We ran DFT (r2SCAN) on CaCl<sub>6</sub>Ti (R-3, rhombohedral) and found that its min. optical phonon freq. at Γ (imag. as negative) is 87.52 cm⁻¹, its photon energy at which the absorption coefficient reaches 10 μm⁻¹ is 2.545 eV, its optical reflectivity at a wavelength of 589 nm is 17.19 %, its index of refraction at 589 nm is 2.417, its imaginary part of the refractive index at 589 nm is 0.000 and its index of refraction at 193 nm is 1.997.

When AlN<sub>2</sub>Nb<sub>3</sub> (P6<sub>3</sub>/mmc, hexagonal) ((0001) biaxial strain, ε = -1%) is calculated with hybrid DFT (HSE06), the average volume per atom is 13 A^3/atom.

When C<sub>4</sub>HfNbSi<sub>2</sub> (P3m1, trigonal) is calculated with LAK, the average volume per atom is 13 A^3/atom.

We ran HSE06+D3 on C<sub>10</sub>H<sub>6</sub>O<sub>6</sub> (C2/c, monoclinic) (at 3 GPa) and found that its computed band gap E<sub>g</sub> is 3.2 eV.

We ran DFT-PBEsol on GaInS<sub>2</sub>Se (Cm, monoclinic) and found that its modulus of rigidity (Hill average) is 15.48 GPa, its polycrystalline Young's modulus (Hill) is 39.50 GPa, its Poisson's ratio (Voigt–Reuss–Hill average) is 0.276, its longitudinal sound speed in the polycrystalline material is 3.344 km/s and its S-wave velocity of the polycrystalline material is 1.860 km/s.

We ran hybrid DFT (HSE06) on La<sub>2</sub>NiS<sub>4</sub> (Fmmm, orthorhombic) (remark: doubtful: the k-points may have missed a band edge, or a crossing of bands) and found that its computed band gap E<sub>g</sub> is 1.7 eV.

We ran AM05 on barium titanium selenide (P4mm, tetragonal) and found that its DOS within ~0.2 eV of E<sub>F</sub> is 0.245 states/eV per atom.

We ran r2SCAN+D3(BJ) on SSb<sub>2</sub>Se<sub>2</sub> (C2/m, monoclinic) (at 0.5 GPa) and found that its computed minimum vertical band gap is 0.904 eV. In the lab, SSb2Se2 (alloy, Pnma) shows a band gap of 1.25 eV (nanostructure, optical absorption).